DFT results

ZrGeO4 (space group I-4m2) by PET-OMat-S+D3(BJ) (machine-learned potential) -> V/N 12.6 Å³ per atom [measured: ZrGeO4 (I41/a): volume 10.41 Å³/atom (diffraction)]
Al2SbAs (space group P-4m2), 3 + 3 superlattice by HSE -> calculated VBM–CBM gap 1.54 eV
HgMn3S2Te2 (space group Cm) by HSE -> harmonic mean of the directional hole effective masses 0.309 m_e, largest atomic spin magnetic moment 4.554 Bohr magnetons
InZn2Rh (space group No. 119) by vdW-DF2 -> ΔEf -0.12 eV per atom
WYBaKO6 (space group No. 216) by GGA-PBEsol (remark: without LO-TO splitting) -> highest optical phonon frequency at Γ 861 cm^-1
double perovskite TaLa2LiO6 by HSE -> calculated smallest direct gap 5.631 eV
chalcopyrite SnBeAs2 by HSE -> V/N 22.0 Å³ per atom
AlGa2Y2As5 (space group No. 160) by r²SCAN -> V/N 26.9 Å³ per atom
BaSrLa2Au8 (space group Immm) by PET-MAD-S 1.6 (machine-learned potential) (remark: without LO-TO splitting) -> highest optical phonon frequency at Γ 130 cm^-1
AgYOS (space group No. 166), on the lattice of YAgOSe by DSH+SOC -> calculated smallest direct gap 2.383 eV
Ge2C (space group No. 119) by GGA-PBEsol -> V/N 15.0 Å³ per atom
Hf2ZrIr6Pt3 (space group C2/m), +0.75% biaxial strain in the (001) plane by HSE -> V/N 15.6 Å³ per atom
BiY2O2 (space group No. 139), -1.2% biaxial strain in the (100) plane by r²SCAN -> c 13.33 Å, mass per unit volume 6.973 g cm⁻³, average distance from each atom to its closest neighbor 2.476 Å, d_min(Y–first shell) 2.211 Å, d_max from Y to its first coordination shell 2.232 Å, lattice strain Δd/d0 of the (100) planes 1.186 % [measured: unstrained BiY2O2 (ThCr2Si2 type, I4/mmm): a = 3.874, c = 13.265 Å (polycrystal, post-oxidized then vacuum annealed, powder XRD Rietveld)]
SnGeSi (space group No. 12), -2.4% biaxial strain in the (100) plane by GFN1-xTB (tight binding) -> lowest optical-branch frequency at the BZ center (negative for an imaginary mode) 43.76 cm^-1
La4PAsSb2 (space group No. 10), -0.5% uniaxial strain along [001] by PET-OMat-S (machine-learned potential) -> lowest optical-branch frequency at the BZ center (negative for an imaginary mode) 65.95 cm^-1
AuTeH (space group No. 2) by HSE06+D3(BJ) (remark: without LO-TO splitting) -> highest optical phonon frequency at Γ 4139 cm^-1
Ga3Cs3Sb2AsH3 (space group No. 146) by WC -> V/N 26.3 Å³ per atom
NbVIr2 (space group P4/mmm) by HSE -> calculated VBM–CBM gap 0.00 eV
Ti3HfGe2C6 (space group No. 156) by GGA-PBEsol -> V/N 13.0 Å³ per atom
HfPdCuIn (space group F-43m) by GGA-PBEsol (remark: without LO-TO splitting) -> highest optical phonon frequency at Γ 162 cm^-1
HfZrRe4 (space group F-43m) by r²SCAN (remark: doubtful) -> electrical resistivity at 300 K 55.3 μΩ cm
SnCsH (space group No. 40) by BEEF-vdW -> lowest optical-branch frequency at the BZ center (negative for an imaginary mode) 33.75 cm^-1
L12 Rh3V, +1.5% uniaxial strain along [111] by MACE-MPA-0 (machine-learned potential) -> strain energy 4.101 meV atom⁻¹, uniaxial stress (+ tensile, − compressive) 6.224 GPa
CTAS (Ca3Al3Si2TaO14) by GGA-PBEsol -> VRH shear modulus G 44.97 GPa, Hill Young's modulus EH 118.7 GPa, elastic constant C11 151.8 GPa, elastic constant C12 75.91 GPa, elastic constant C13 78.33 GPa, elastic constant C33 235.8 GPa
Zn2CdCaS4 (space group No. 38), +1.5% uniaxial strain along [100] by GGA-PBEsol -> V/N 23.1 Å³ per atom
PbMg2GeP4 (space group No. 82) by BLYP -> V/N 26.5 Å³ per atom
ZnPd2CaSr (space group No. 44) by GGA-PBEsol -> ΔEf -0.61 eV per atom
Co5AlTa2 (space group No. 21), +2.4% uniaxial strain along [100] by GGA-PBEsol -> calculated VBM–CBM gap 0.00 eV
Cd3ZnBa2O6 (space group No. 5) by r²SCAN+D3(BJ)-ATM (remark: doubtful) -> harmonic mean of the directional hole effective masses 1.048 m_e
In2ScGaN4 (space group No. 12) by r²SCAN -> mass per unit volume 7.197 g cm⁻³, average distance from each atom to its closest neighbor 2.214 Å, unit-cell edge length a 10.57 Å, unit-cell parameter b 3.197 Å, c 5.544 Å, conventional unit cell angle β 99.72 degrees
Ge3S4Te2 (space group No. 164) by r²SCAN+rVV10 (remark: without LO-TO splitting) -> highest optical phonon frequency at Γ 383 cm^-1
niobium diphosphide (space group No. 12), +2.4% uniaxial strain along [010] by r²SCAN -> V/N 16.3 Å³ per atom